{"compound": "triclinic bismuth tantalate", "system": "Ru-for-Bi substitution (RuBi) (site 2 of 2), on 1 of 4 sublattice sites", "method": "revTPSS", "remark": "doubtful", "calculated widest DOS gap near the Fermi level EF [eV]": 0.989, "experiment": "undoped BiTaO4 (P-1): band gap 2.77 eV (powder, UV-visible diffuse reflectance)"}